First-principles data

DFT-PBE predicts that N_S (5-fold site) in a sheet of Sb4S3Te3 (1 out of 6) (remark: doubtful) has a M_tot per cell of 0.298 μB and a maximum spin magnetic moment on a single atom of 0.032 μB.

DFT-r2SCAN gives Rb2Pd3Se4 (space group Fddd) a lattice parameter a of 6.402 angstrom, a lattice parameter b of 11.17 angstrom, a lattice constant c of 27.60 angstrom, a density of 5.424 g/cm^3, an average nearest-neighbor distance of 2.737 angstrom and a shortest interatomic distance of 2.467 angstrom. Experimentally, it has a = 11.076 Å (Guinier X-ray powder diffraction, on the paper's own axes).

LAK predicts that KRbCrF6 (space group F-43m) (remark: doubtful) has an electronic density of states near the Fermi level (within about 0.4 eV) of 0.423 states/eV per atom and a spin polarization around the Fermi energy of 100 %.

revPBE+D3(BJ) predicts that a sheet of TlGa3Ge4Te4 (space group Cm) (2 layers) (remark: doubtful) has a CBM depth below vacuum of 4.3 eV.

PBE+D3(BJ) predicts that Sn2Mo2Se7S (space group Pm) has an atomic volume of 22 Å³ per atom.

r2SCAN+D3(BJ) predicts that a sheet of NbWS4 (space group Pmma) (2 layers) has an energy of cleavage of 0.5 J/m^2.

PBE+D3(BJ) gives Se substituting for Te (site 3 of 3) in BiTe (space group P-3m1) (5.56% Se) a lattice parameter a of 4.408 angstrom, a lattice constant c of 23.85 angstrom, an avg. dopant–NN distance (6 neighbors) of 3.143 angstrom and a change in average atomic volume of -0.710 %.

WC predicts that InGa2Al2As2P3 (space group Cm) has a direction-averaged hole mass m_h (harmonic mean) of 0.187 mₑ.

DFT (LDA) gives V_Sb⁰ (next to 2 Ga and 2 In) in InGa3Sb3As (space group Amm2) (periodic cell with 32 atoms) (remark: doubtful) a M_tot per cell of 0.000 μB and a maximum spin magnetic moment on a single atom of 0.000 μB.

DFT-PBE gives In substituting for Sn in SnF2 (space group P41212) (1 in 8) a lattice parameter a of 5.247 angstrom, a lattice constant c of 8.315 angstrom, an avg. dopant–NN distance (4 neighbors) of 2.225 angstrom and a change in average atomic volume of -1.658 %.

DFT-r2SCAN gives V_Ni⁰ (next to 2 Ag and 10 Ni) in Ni7Ag (space group Fm-3m) (Ni-rich limit, 32-atom supercell) an E_form of 1.1 eV.

DFT-PBEsol gives Li_i⁰ in iron chromite (space group Fd-3m) (periodic cell with 28 atoms) a greatest distance moved by any host atom of 0.912 angstrom.

DFT-r2SCAN gives a (001)-oriented PtSn4 surface (space group Ccce) (9.6 Å thick layer) an electron work function of 4.4 eV. Measurements on PtSn4 (orthorhombic PtSn4, Ccce) find a work function of 4.7 eV (film, (010) face, photoemission secondary electron cut-off).

DFT (LDA) predicts that CdI2-type platinum diselenide (remark: doubtful: it includes the strain energy of another functional's geometry) has a formation energy per atom of -0.4 eV per atom.

DFT-PBEsol predicts that Al3GaAs4 (space group P-43m) has a bulk modulus of 72 GPa.

optB86b-vdW predicts that a neutral As vacancy (next to 1 As and 4 Br) in a sheet of As4P3Br3 (30-atom cell) (remark: doubtful) has an electron work function of 5.8 eV.

rVV10 gives Al2B2P3N (space group P-6m2) a density of 2.004 g/cm^3, an average nearest-neighbor distance of 1.986 angstrom, a lattice parameter a of 3.439 angstrom, a lattice constant c of 14.77 angstrom, an avg. distance from N to its 3 NNs of 1.986 angstrom and an avg. distance from P to its 3 NNs of 1.986 angstrom.

DFT (LDA) predicts that TaSiC2 (space group R3m) has an electronic density of states near the Fermi level (within about 0.2 eV) of 0.393 states/eV per atom and an average Fermi velocity of 3.700 10⁵ m/s.

DFT-PBE predicts that a (100)-oriented CdZn4Se5 surface (space group I-4m2) (4.0 Å thick layer) has a CBM depth below vacuum of 3.2 eV.

DFT-PBE gives HfZrSn2O8 (space group I-4) a maximum phonon frequency at Γ (simulation cell) of 690.2 cm^-1.

DFT-PBE predicts that Ag_In in LiRuIn2 (space group Fm-3m) (1 out of 16) has an electronic density of states near the Fermi level (within about 0.4 eV) of 0.508 states/eV per atom.

DFT-PBE predicts that Ga6AsP2Sb3 (space group P31m) has an atomic volume of 26 Å³ per atom.

DFT-PBE predicts that Pb_In in InGa2P2Sb (space group P3m1) (1 out of 4) has a lattice parameter a of 4.063 angstrom, a lattice constant c of 10.64 angstrom, an avg. dopant–NN distance (4 neighbors) of 2.985 angstrom and a change in average atomic volume of -1.524 %.

DFT-PBEsol predicts that the (001) surface of Ti2WGe6 (space group C222) (20.1 Å film) has a surface energy γ of 1.7 J/m^2.

DFT-PBE gives the (100) surface of WGeSi (space group I4mm) (6.6 Å film) a surface energy γ of 2.3 J/m^2.

DFT-PBEsol predicts that a thin film exposing the (111) face of ruthenium (about 13 Å thick, with nickel in place of the outermost ruthenium) has an electron work function of 4.7 eV.

DFT-HSE06 predicts that a (11-20)-oriented In3P2Sb surface (space group P3m1) (6.6 Å thick layer) has a CBM depth below vacuum of 4.3 eV.

MACE-MPA-0 (machine-learned potential) predicts that Cl_S in manganese sulfide (space group R-3m) (1 out of 14) has a substitution energy E_sub of 0.3 eV.

vdW-DF-cx gives a two-dimensional (2D) nanosheet of indium monotelluride (space group R3m) (3L) a computed direct band gap of 0.736 eV. Measurements on InTe (P63/mmc) find a band gap of 2.1 eV (film, 1 layer, scanning tunnelling spectroscopy).

PET-OMAD-S (machine-learned potential) gives a (100)-oriented hafnium titanate surface (space group Pmma) (5.9 Å thick layer) a surface energy γ of 0.9 J/m^2.

DFT (LDA) gives the (001) surface of NiB (space group Cmcm) (7.4 Å film) (remark: doubtful: it includes the strain energy of another functional's geometry) a surface energy γ of 3.0 J/m^2.

DFT-PBE gives a (110)-oriented Fe3CoNi2 surface (space group Pmmm) (8.2 Å thick layer) a total magnetic moment per atom of 1.9 μB per atom.